Calculated properties

rhombohedral GeTe by DFT (PBEsol) => computed band gap 0.39 eV; vs experimental value: band gap = 0.6 eV (distorted rock salt)
Al3AsSb2 (I-4m2) by PBE0@PBE => computed band gap 2.18 eV
fluorite-type SrCl2 (Fm-3m) by WC => computed band gap 5.31 eV; vs experimental value: band gap = 7.5 eV (Cl K and L2)
PtHfSi (F-43m), (111) biaxial strain, ε = +0.75% by RPBE => computed band gap 1.11 eV
Ga3P2N (I-4m2) by HSE06@PBE => computed band gap 1.10 eV
rock-salt SrO (Fm-3m), under biaxial strain of -3% in the (001) plane, other dimensions fixed by HSE06@PBE => computed band gap 4.91 eV; vs experimental value: unstrained SrO (Fm-3m): band gap = 5.7 eV
ferroselite (FeSe2) by PBE0 (remark: doubtful: the step to a band edge, which was taken from another method's bands, may not hold here) => computed band gap 2.20 eV; vs experimental value: band gap = 0.9 eV
cristobalite-like BPO4, under 1.5 GPa pressure by PW91 => computed band gap 7.58 eV
ZnCaO2 (I41/amd) by DFT-LDA => computed band gap 2.38 eV
cubic Sr2Si by DFT-LDA => computed band gap 0.20 eV
NbZrC (R3m), fixed TiNbC cell by DFT (PBEsol) => computed band gap 0.00 eV
BeSO4 (I-4) by HSE06 hybrid DFT => computed band gap 9.04 eV
ordered Mg0.5Zn0.5O (P4/mmm), strained +3% in shear between [001] and [100] by r2SCAN meta-GGA => computed band gap 2.30 eV; vs experimental value: Mg0.5Zn0.5O (alloy): band gap = 4.5 eV (film, metastable solid solution)
NbNaS2 (P63/mmc) by DFT (PBEsol) => computed band gap 0.57 eV
Ga2Li (Fm-3m), fixed AuGa2 cell by r2SCAN meta-GGA => computed band gap 0.00 eV
vacancy-ordered double perovskite Cs2PbCl6 (Fm-3m) by HSE06@PBE => computed band gap 2.57 eV